{"compound": "hcp Fe", "space_group": "P63/mmc", "system": "(0001) surface, 9.6 Å film", "method": "LDA", "remark": "doubtful", "workfunction [eV]": 5.10, "experiment": "Fe (bcc, Im-3m): work function = 4.7 eV (photoelectric)"}
{"compound": "rhombohedral GeSe", "system": "free-standing 2D crystal, 5L", "method": "vdW-DF-C09", "remark": "doubtful", "workfunction [eV]": 5.26, "experiment": "GeSe (Pnma): work function = 5.27 eV (photoemission)"}
{"compound": "trigonal Te", "system": "(10-11) surface plane, 11.6 Å slab", "method": "GGA-PBE", "workfunction [eV]": 4.44, "experiment": "Te (P3121): work function = 4.8 eV (photoelectric)"}
{"compound": "TaNbN2", "space_group": "#187", "system": "(11-20) surface plane, 4.5 Å slab", "method": "GGA-PBE", "workfunction [eV]": 4.09}
{"compound": "CrN", "space_group": "P-6m2", "system": "(11-20) surface, 4.0 Å film", "method": "GGA-PBEsol", "remark": "doubtful", "workfunction [eV]": 4.39}
{"compound": "δ-TiN", "system": "(001) surface plane, 18.8 Å slab", "method": "LDA", "workfunction [eV]": 3.25, "experiment": "TiN (Fm-3m): work function = 4.5 eV"}
{"compound": "Mo2CSi", "space_group": "#31", "system": "(100) surface plane, 7.5 Å slab", "method": "LDA", "workfunction [eV]": 4.78}
{"compound": "ZrTiTe4", "space_group": "#10", "system": "free-standing 2D crystal, 1L nanosheet", "method": "LDA", "workfunction [eV]": 5.13}